Calculated properties

ZnMgTe2 (P-4m2, #115), +2% biaxial strain in the (001) plane by DFT-PBE -> energy relative to the unstrained structure 3.430 meV/atom, average in-plane stress (tensile positive) 0.886 GPa
gallium(II) selenide, sheet by DFT-r2SCAN -> E_vac − E_CBM 3.59 eV
Sn2Ge2SeTe3 (Cm, #8), +1.5% uniaxial strain along [001] by DFT-r2SCAN -> conduction-band effective mass 0.18 m₀
MoSeTe (P-6m2, #187), +1.2% biaxial strain in the (0001) plane by HSE06@PBE -> calculated band gap Eg 0.94 eV
NiPtSi2 (Pmc21, #26) by DFT-PBE -> density of states within about 0.2 eV of the Fermi energy 0.231 states/eV per atom
Sn2AuPd (P-3m1, #164), -1.5% uniaxial strain along [0001] by DFT-PBE -> density of states within about 0.2 eV of the Fermi energy 0.416 states/eV per atom, mean Fermi speed 8.414 10⁵ m/s, energy relative to the unstrained structure 1.494 meV/atom, uniaxial stress (tension positive) -1.586 GPa
Al2InAs3 (I-4m2, #119) by DFT-PBEsol -> C33 95.00 GPa, C44 44.55 GPa, Voigt-Reuss-Hill Poisson ratio ν_VRH 0.280, Vickers hardness predicted by an empirical model 5.185 GPa, polycrystalline longitudinal sound velocity 5.030 km s⁻¹, vt (polycrystal) 2.782 km s⁻¹
MoTiCa2O6 (I4/m, #87), on the lattice of Sr2TiMoO6 by DFT-PBE -> calculated band gap Eg 0.00 eV
Ga3ScN4 (Pm-3m, #221) by GFN1-xTB (tight binding) -> V/N 9.8 Å³ per atom
GaSbAs2 (R3m, #160), on the lattice of GaAlAs2 by DFT-PBE -> density of states within about 0.2 eV of the Fermi energy 0.470 states/eV per atom, mean Fermi speed 8.267 10⁵ m/s
fluorite-type Al2Cu (Fm-3m) by DFT (LDA) -> density of states within about 0.2 eV of the Fermi energy 0.275 states/eV per atom, mean Fermi speed 11.55 10⁵ m/s
ZrCuLiS3 (Cmcm, #63), +2.25% biaxial strain in the (001) plane by DFT-PBE -> V/N 19.1 Å³ per atom
Ti2HfN3 (P-3m1, #164) by DFT-PBE -> mass density 8.464 g cm⁻³, mean NN distance 2.166 Å, a-axis lattice constant 3.092 Å, lattice parameter c 7.492 Å, average Hf-site bond length (6 nearest neighbors) 2.217 Å
Ni2Rh (P-3m1, #164) by MACE-MPA-0 (machine-learned potential) -> bulk modulus B0 221 GPa
SnSi2O6 (C2), +1% uniaxial strain along [001] by rigid-ion Morse (force field) -> V/N 14.9 Å³ per atom
orthorhombic silicon diselenide by DFT (LDA) (remark: doubtful: it relaxed to a cell whose proportions differ from the given one's by over 8%) -> conduction-band effective mass 0.46 m₀
alpha-cesium lead tribromide, at 1.5 GPa by DFT (LDA) -> mh* (harmonic average over directions) 0.113 m₀; vs measured: CsPbBr3 (Pnma) at ambient pressure: hole mass = 0.26 m_e (angle-resolved photoelectron spectroscopy)
Zn2CdMgSi2O8 (C2, #5), -1.5% biaxial strain in the (010) plane by WC (remark: doubtful) -> mh* (harmonic average over directions) 4.015 m₀
Ni2Co3Si10 (C2/m, #12) by PET-OMat-S (machine-learned potential) -> bulk modulus B0 154 GPa
Mo2SeTe3 (P3m1, #156), -1% uniaxial strain along [11-20] by PBE+D3(BJ) -> a-axis lattice constant 3.437 Å, lattice parameter c 13.48 Å, mass density 7.920 g cm⁻³, mean NN distance 2.652 Å, distance from tellurium to the closest atom in its first coordination shell 2.701 Å, largest Te–ligand distance in the first coordination shell 2.720 Å
Ag2Li3F5 (Immm, #71) by DFT-PBEsol -> conduction-band effective mass 0.90 m₀
BAl5P6 (Cm, #8) by rSCAN (remark: doubtful: it includes the strain energy of another functional's geometry) -> enthalpy of formation -0.59 eV per atom
1T-titanium diselenide (P-3m1, #164) by PBE+D3(BJ) -> bulk modulus B0 44 GPa
Al2SbAs (P-4m2, #115) by DFT-PBEsol -> mass density 4.000 g cm⁻³, mean NN distance 2.535 Å, a-axis lattice constant 4.190 Å, lattice parameter c 5.927 Å, average Sb-site bond length (4 nearest neighbors) 2.634 Å